DFT results

Q: What does r²SCAN give for tetragonal LaFeAl₂O₆ in P4/mmm, #123 (remark: not the ground state)?
A: The mean density of states in a window of roughly ±0.2 eV centred on EF is 0.099 states/eV per atom, the electron spin polarization in an energy window around EF is -99.44 % and the largest atomic spin magnetic moment is 3.954 μB.

Task: estimate the GGA-PBEsol result for monoclinic Hf₂TiIrO₈ in C2/m, #12 ((001) in-plane biaxial strain of -3%).
Answer: mean density of states in a window of roughly ±0.4 eV centred on EF 0.401 states/eV per atom, electron spin polarization in an energy window around EF -29.29 %, largest atomic spin magnetic moment 0.563 μB, strain energy Es 17.93 meV/atom and average in-plane stress (tensile positive) -7.931 GPa

Q: What does DD-r2SCANH give for NaHS in Pmc21?
A: The calculated minimum direct band gap is 6.026 eV.

Experimentally, BiOF (P4/nmm) has a volume of 14.57 Å³/atom (diffraction).
Q: What does PET-OMat-S+D3(BJ) (machine-learned potential) give for rhombohedral BiOF in R3̄m, #166?
A: The atomic volume is 15 A^3/atom.

Task: estimate the r2SCAN-L result for tetragonal SmAg₂Ge₂ in I4/mmm, #139.
Answer: mean density of states in a window of roughly ±0.2 eV centred on EF 1.241 states/eV per atom, electron spin polarization in an energy window around EF 77.94 % and largest atomic spin magnetic moment 5.374 μB

Task: estimate the HSE12s result for Ta2Re4W in C2/m.
Answer: atomic volume 16 A^3/atom

Q: What does MACE-MPA-0 (machine-learned potential) give for orthorhombic Ni₂CoAgIn₂ in Amm2, #38 (remark: without LO-TO splitting)?
A: The highest-frequency Γ mode without LO–TO splitting is 223 1/cm.

Q: What does revTPSS give for tetragonal Mg₃NbAu₄ in P4/mmm, #123 (biaxially strained by +2% in the (001) plane, cell otherwise fixed)?
A: The calculated band gap is 0.0 eV.

Task: estimate the r2SCAN+SOC result for rhombohedral Cd₄SnTe₅ in R3̄m, #166.
Answer: mean density of states in a window of roughly ±0.2 eV centred on EF 0.149 states/eV per atom

Task: estimate the r²SCAN result for orthorhombic CaPbSn₂O₆ in Pmm2, #25 (under 6 GPa pressure).
Answer: unit-cell edge length a 4.000 Å, lattice parameter b 8.020 Å, cell length c 4.055 Å, mass per unit volume 7.414 g/cm^3, average distance from each atom to its closest neighbor 2.104 Å and shortest O nearest-neighbour distance 1.985 Å

Q: What does PBEsol+DMFT give for SrNiBr6 in R-3?
A: The max. long-lived d moment (PM state) is 0.009 μB and the maximum instantaneous local moment of a d shell is 1.111 μB.

Experimentally, unstrained SiSe2 (bulk chain structure of edge-sharing tetrahedra, Ibam) has a highest zone-centre phonon of 515 cm⁻¹ (Raman).
Q: What does MACE-MPA-0+D3(BJ) (machine-learned potential) give for orthorhombic SiSe₂ ((001) in-plane biaxial strain of -3%) (remark: without LO-TO splitting)?
A: The highest-frequency Γ mode without LO–TO splitting is 445 1/cm.

Task: estimate the GGA-PBEsol result for monoclinic Y₅O₇ in C2/m, #12 (uniaxial [010] strain of +4.5%).
Answer: atomic volume 14 A^3/atom

Task: estimate the PET-MAD-S 1.6 (machine-learned potential) result for tetragonal Nb₂Ti₂BiSb in I4mm, #107.
Answer: C11 94.51 GPa, C12 73.85 GPa, C13 73.73 GPa, C33 185.1 GPa and C44 -31.41 GPa

Task: estimate the GGA-PBEsol result for HgSiSe in P3m1.
Answer: C13 39.19 GPa, C33 57.93 GPa, C44 15.29 GPa, polycrystalline Poisson's ratio ν (Hill average) 0.363, longitudinal acoustic velocity (polycrystalline average) 2.859 km s⁻¹ and vt (polycrystal) 1.324 km s⁻¹

Q: What does r²SCAN give for tetragonal Zn₂GaPN₄ in I4̄, #82?
A: The electron band mass is 0.30 m₀.

Task: estimate the LDA result for orthorhombic Mn₃Co₂Ni₇ in Pmmm, #47 (under 12 GPa pressure).
Answer: mean density of states in a window of roughly ±0.4 eV centred on EF 1.307 states/eV per atom, electron spin polarization in an energy window around EF 28.11 % and largest atomic spin magnetic moment 2.394 μB

Task: estimate the HISS result for monoclinic TaV₂Rh₃Ni₆ in C2/m, #12 (biaxially strained by +4.5% in the (100) plane, cell otherwise fixed).
Answer: calculated band gap 0.0 eV

Task: estimate the DD-RSH-CAM+SOC result for Au2B2S2TeSe in C2.
Answer: calculated minimum direct band gap 1.270 eV

Task: estimate the r²SCAN result for SnSi3O8 in C2 (+1.5% biaxial strain in the (001) plane).
Answer: atomic volume 16 A^3/atom

Experimentally, C2Cl2FNS (P212121) has a = 5.933, b = 8.387, c = 11.57 Å (193 K, diffraction, on the paper's own axes).
Q: What does HSE06+D3 give for orthorhombic C₂Cl₂FNS in P2₁2₁2₁, #19 ((001) in-plane biaxial strain of +2.4%)?
A: The unit-cell edge length a is 6.123 Å, the lattice parameter b is 8.639 Å, the cell length c is 11.38 Å, the mass per unit volume is 1.765 g/cm^3, the average distance from each atom to its closest neighbor is 1.456 Å and the shortest Cl nearest-neighbour distance is 1.742 Å.

Task: estimate the optPBE-vdW result for trigonal Zr₄S₂Se₅Te in P3m1, #156.
Answer: mean density of states in a window of roughly ±0.4 eV centred on EF 0.240 states/eV per atom

Experiment gives SnS (alpha-SnS, orthorhombic Pnma) a band gap of 1.05 eV.
Q: What does evGW@r2SCAN give for β-SnS in Cmcm?
A: The calculated band gap is 0.8 eV.

As measured, unstrained CS2 (Cmce) has a density of 1.554 g/cm³.
Q: What does HSE06+D3 give for tetragonal CS₂ in P4₂/mnm, #136 ((001) in-plane biaxial strain of +2.25%)?
A: The unit-cell edge length a is 5.562 Å, the cell length c is 6.138 Å, the mass per unit volume is 1.331 g/cm^3, the average distance from each atom to its closest neighbor is 1.542 Å, the shortest C nearest-neighbour distance is 1.542 Å and the d_max from C to its first coordination shell is 1.542 Å.

When CrB2 (P6/mmm) is measured, the band gap is 0 eV (a metal, no gap).
Task: estimate the LAK result for CrB2 in R-3m.
Answer: calculated band gap 0.0 eV

Q: What does LDA give for cubic TiCoBi in F4̄3m, #216?
A: The C44 is 51.99 GPa, the polycrystalline Poisson's ratio ν (Hill average) is 0.313, the longitudinal acoustic velocity (polycrystalline average) is 4.796 km s⁻¹, the vt (polycrystal) is 2.502 km s⁻¹ and the θD from the mean sound velocity is 324.1 K.

Task: estimate the r²SCAN result for Mg2Pb3S3Se2 in Imm2 (at 2 GPa).
Answer: electron band mass 0.30 m₀

Q: What does GGA-PBEsol give for rhombohedral Sb₄Te₃ in R3̄m, #166 (uniaxially strained by -4.5% along [112̄0], zero transverse strain)?
A: The strain energy Es is 17.91 meV/atom and the σ_uniaxial (tensile > 0) is -4.142 GPa.

Task: estimate the rVV10 result for α-O in C2/m (-1% uniaxial strain along [010]) (remark: doubtful: a reported test of magnetic order or of stability may not show what is said of it).
Answer: total magnetic moment per atom 1.0 μB/atom

Task: estimate the GGA-PBEsol result for rhombohedral Mn₅Ga₂C₃ in R3̄m, #166.
Answer: total magnetic moment per atom 0.8 μB/atom

Q: What does GGA-PBEsol give for L12 Ni₃Ge (under 9 GPa pressure)?
A: The mass per unit volume is 9.785 g/cm^3, the average distance from each atom to its closest neighbor is 2.462 Å and the mean first-shell distance at the Ni site is 2.516 Å.

Q: What does r²SCAN give for orthorhombic TaTiRu₂ in Pmma, #51 ((010) in-plane biaxial strain of +1.5%)?
A: The mean density of states in a window of roughly ±0.2 eV centred on EF is 0.586 states/eV per atom, the strain energy Es is 7.482 meV/atom and the average in-plane stress (tensile positive) is 5.406 GPa.